crystal; space group; system; measured; theory; remark; result
Ge4SSe2Te; Pm; -; -; rev-vdW-DF2; -; "shortest center-to-vertex distance in the Ge coordination polyhedron 2.434 angstrom; distance from Ge to its farthest first-shell neighbor 2.799 angstrom"
HfTiSi2; Cmmm; -; -; DFT-PBEsol; doubtful; mean Fermi velocity ⟨v_F⟩ 3.911 10⁵ m/s
CaPbTe2; P4/mmm, no. 123; +2.4% biaxial strain parallel to (001); -; DFT-PBE; -; softest optical mode frequency at q = 0 (negative if unstable) 10.83 cm^-1
calcium orthostannate; Pbam, no. 55; -1.5% uniaxial deformation along [001]; -; DFT-PBE; -; "E(ε) − E(0) 1.902 meV atom⁻¹; σ (uniaxial, tension positive) -3.047 GPa"
Ag2CuAl2; R3m; -; -; PET-OMat-S (machine-learned potential); -; ΔE_f 0.0 eV/atom
33R-silicon carbide; R3m, no. 160; -; SiC (3C, F-43m): formation enthalpy = -62.7 kJ/mol (298 K); DFT (r2SCAN); -; ΔE_f -0.4 eV/atom
RuCd2Al; Pm, no. 6; -; -; DFT-PBEsol; -; ⟨d_NN⟩ (Ru site, 10-fold coordination) 2.733 angstrom
SnGeSi2O8; C2/m; -; -; DFT-PBEsol; -; bulk modulus 251 GPa
cobalt monosilicide; Pmmn, no. 59; -; -; DFT (r2SCAN); -; net magnetization 0.3 μ_B/atom
lead(II) oxide; -; sheet; -; hybrid DFT (HSE06); -; computed E_g 3.7 eV
rock-salt YN; Fm-3m; -1.6% uniaxial strain along [110]; unstrained YN (Fm-3m): smallest direct gap = 1.45 eV (powder, optical absorption edge); RPBE; -; computed min. direct gap 0.610 eV
rutile VO2; P42/mnm; +2.4% biaxial strain in the (001) plane, other dimensions held; -; revTPSS; -; net magnetization 0.3 μ_B/atom
SrMnCO2; Pmmm, no. 47; -; -; DFT-PBEsol; -; "DOS within ~0.4 eV of E_F 0.395 states/eV per atom; maximum spin magnetic moment on a single atom 1.850 μ_B"
LiSbSeTe; -; sheet; -; revPBE+D3(BJ); -; E_vac − E_VBM 3.8 eV
HTaS3; R3m, no. 160; at 2 GPa; -; DFT-PBEsol; -; DOS within ~0.2 eV of E_F 0.400 states/eV per atom
InBNP; P-6m2, no. 187; -; -; rev-vdW-DF2; -; "ρ 4.018 g/cc; mean nearest-neighbor separation 2.322 angstrom; unit cell dimension a 4.022 angstrom; length of lattice vector c 5.034 angstrom; ⟨d_NN⟩ (In site, 3-fold coordination) 2.322 angstrom"
AgTlSe; Pnma; -; volume = 25.11 Å³/atom (diffraction); DFT-PBE; -; volume per atom 25 A^3/atom
Sb2OSe2; P4/nmm, no. 129; -; -; hybrid DFT (HSE06); doubtful: the gap is so narrow that the bands may be crossed or inverted; computed min. direct gap 0.121 eV
VNbS4; P-6m2, no. 187; -; -; PBE+D3(BJ); -; ΔE_f -1.1 eV/atom
yttrium chromite; R3c, no. 161; -; -; SevenNet-0 (machine-learned potential); -; volume per atom 12 A^3/atom
SiGe; P63/mmc, no. 194; -; -; LDA (VWN); doubtful; DOS within ~0.2 eV of E_F 0.357 states/eV per atom
GeSSe; P21/m, no. 11; -; -; PBE+D3(BJ); -; volume per atom 21 A^3/atom
NaSb; P21/c, no. 14; -2.4% biaxial strain parallel to (100), zero out-of-plane strain; unstrained NaSb (monoclinic, P21/c): band gap = 0.8 eV (approximate); r2SCAN+rVV10; -; computed E_g 0.6 eV
rock salt cesium chloride; -; -2% uniaxial deformation along [110]; unstrained CsCl (Fm-3m): volume = 43.24 Å³/atom (diffraction); DFT-PBEsol; -; volume per atom 41 A^3/atom
Li4ScMn3O8; C2/m, no. 12; -; -; PBE+U; -; maximum spin magnetic moment on a single atom 3.840 μ_B
Ge2S2SeTe; P3m1, no. 156; -; -; vdW-DF-cx; doubtful: it includes the strain energy of another functional's geometry; ΔE_f -0.2 eV/atom
Pb4SnSe5; I4/mmm, no. 139; -0.8% biaxial strain parallel to (001); -; DFT-PBEsol; -; "unit cell dimension a 4.258 angstrom; length of lattice vector c 30.40 angstrom; ρ 8.086 g/cc; mean nearest-neighbor separation 3.000 angstrom; shortest center-to-vertex distance in the Se coordination polyhedron 2.973 angstrom; distance from Se to its farthest first-shell neighbor 3.088 angstrom"
Pd3HgC; Pm-3m; -; -; optB88-vdW; doubtful: it includes the strain energy of another functional's geometry; ΔE_f 0.0 eV/atom
B1 magnesium sulfide; -; -0.5% uniaxial deformation along [001]; -; HSEsol; -; computed E_g 3.8 eV
NaBiTe2; P4/mmm, no. 123; -; -; LAK; doubtful; DOS within ~0.2 eV of E_F 0.177 states/eV per atom
SrAl2ZrO6; I-42m, no. 121; -; -; rSCAN; -; m_h* (harmonic average over directions) 1.018 m0
Fe3Pd4Pt; I4/mmm, no. 139; -; -; EAM (force field); -; "C44 90.74 GPa; Poisson's ratio (Hill) 0.350; v_L (polycrystal) 4.706 km s⁻¹; transverse acoustic velocity v_T in polycrystalline form 2.262 km s⁻¹; Debye temperature (elastic) 317.2 K"